Q: What does RPBE against the same mixture give for MgTa3H5 (space group Cm) (compare: mixture)?
A: The RPBE formation energy with respect to the mixture of competing phases is 9 meV per atom.

Q: What does DFT-r2SCAN give for hafnium zinc carbide (Hf2ZnC) (space group Cmcm)?
A: The bulk modulus B is 146 GPa.

Q: What does DFT-r2SCAN give for FeB4 (space group Pnnm)?
A: The bulk modulus B is 283 GPa.
Experiment gives FeB4 (Pnnm) a bulk modulus of 252 GPa (orthorhombic Pnnm, 300 K, single crystal X-ray diffraction in diamond anvil cell).

Q: What does PBE force theorem, Monte Carlo give for cobalt hydride (Co9H) (space group I4/mmm) (transition: Curie)?
A: The Curie temperature from the magnetic force theorem is 1226 K.